Computed values

Crystal & Space group & System & Functional & Remark & Result & experiment \\
\hline
ordered In0.2Ga0.2Al0.6P & P1 & - & r²SCAN & - & theoretical largest gap near EF 1.683 eV; theoretical energy gap between occupied and unoccupied states 1.683 eV & - \\
RuK2Br6 & C2/m & neutral K vacancy defect, 36-atom supercell & HSE06 & doubtful & theoretical largest gap near EF 1.046 eV & - \\
Pb5Mg2S4Se3 & R3m & - & HSE06 & - & theoretical largest gap near EF 0.816 eV; theoretical energy gap between occupied and unoccupied states 0.816 eV & - \\
Sr3Ga3Ge2NbO14 & P321 & Al incorporated on the Ga sublattice, 1 out of 6 & HSE06 & - & theoretical largest gap near EF 5.246 eV; theoretical energy gap between occupied and unoccupied states 5.246 eV & - \\
TiZr2GeO8 & Cmm2 & P incorporated on the O sublattice (site 1 of 4), 1 out of 16 & PBEsol & doubtful & theoretical largest gap near EF 0.607 eV & - \\
wurtzite boron nitride & - & Fe incorporated on the B sublattice, 1 out of 36 & HSE06 & - & theoretical largest gap near EF 2.966 eV; theoretical energy gap between occupied and unoccupied states 2.966 eV; total spin moment per cell 5 μ_B; maximum local spin moment 3.622 μ_B & undoped BN (hexagonal layered, P63/mmc): band gap = 6.08 eV (two-photon excitation spectroscopy) \\
Al3PAsSb & C2221 & Sn substituting for Al (next to 2 P and 2 Sb), 1 in 12 & PBEsol & - & theoretical largest gap near EF 0.862 eV; theoretical energy gap between occupied and unoccupied states 0.000 eV & - \\
MnCu4Si2S7 & P1 & neutral S vacancy defect (site 4 of 4), 28-atom supercell & HISS & - & theoretical largest gap near EF 2.579 eV; theoretical energy gap between occupied and unoccupied states 2.579 eV; total spin moment per cell 10 μ_B; maximum local spin moment 4.548 μ_B & - \\